{"compound": "Ga4PSb3", "space_group": "Amm2", "method": "vdW-DF-cx", "volume [Å³/atom]": 27.3}
{"compound": "MgH2WO5", "space_group": "P-1", "method": "GGA-PBEsol", "volume [Å³/atom]": 11.8}
{"compound": "sphalerite ZnTe", "method": "GGA-PBE", "volume [Å³/atom]": 29.5, "measured": "volume = 28.22 Å³/atom (diffraction)"}
{"compound": "Zr3NbW2N6", "space_group": "Cm", "method": "r2SCAN meta-GGA", "volume [Å³/atom]": 11.5}
{"compound": "rock-salt YN", "space_group": "Fm-3m", "method": "PET-MAD-S 1.6 (machine-learned potential)", "volume [Å³/atom]": 14.8, "measured": "volume = 14.65 Å³/atom (diffraction)"}
{"compound": "Hg2SeS", "space_group": "P-4m2", "method": "AM05", "volume [Å³/atom]": 27.5}
{"compound": "W2NbS4Se2", "space_group": "Cm", "method": "PBE+D3(BJ)", "volume [Å³/atom]": 18.5}
{"compound": "B2 CoAl", "method": "WC", "volume [Å³/atom]": 11.4}